{"formula": "SrNi2P4", "sg": "Fddd", "xc": "r²SCAN", "energy of formation [eV per atom]": -0.73}
{"formula": "LiCaH3", "sg": "R-3c", "xc": "r²SCAN", "energy of formation [eV per atom]": -0.57}
{"formula": "PbFCl-type calcium hydride chloride", "xc": "r2SCAN+rVV10", "energy of formation [eV per atom]": -1.81, "observed": "formation enthalpy = -504.2 kJ/mol (at 298 K)"}
{"formula": "triclinic Sr₃Co₂WO₉", "sg": "P1", "xc": "r2SCAN+U", "energy of formation [eV per atom]": -2.39}
{"formula": "monoclinic LiTaSiO₅", "sg": "Cc", "xc": "r²SCAN", "energy of formation [eV per atom]": -2.98}
{"formula": "Rb2CuC3", "sg": "R3m", "xc": "HSE06", "energy of formation [eV per atom]": 0.30}
{"formula": "triclinic Na₂Li₅Cu₂Cl₁₁", "sg": "P1̄", "xc": "r²SCAN", "energy of formation [eV per atom]": -1.64}
{"formula": "monoclinic NaUWO₆", "sg": "P2₁", "xc": "r2SCAN+U", "energy of formation [eV per atom]": -2.71}
{"formula": "monoclinic Hg₂AsF₆", "sg": "P2₁/c", "xc": "r²SCAN", "energy of formation [eV per atom]": -1.90}
{"formula": "triclinic K₂Zn₂W₃O₁₂", "sg": "P1", "xc": "r²SCAN", "energy of formation [eV per atom]": -2.17}
{"formula": "tetragonal Cs₂CuAuCl₆", "sg": "I4/mmm", "xc": "r2SCAN+rVV10", "energy of formation [eV per atom]": -1.41}
{"formula": "orthorhombic KMnBr₃", "sg": "Pnma", "xc": "r2SCAN+rVV10", "energy of formation [eV per atom]": -1.55}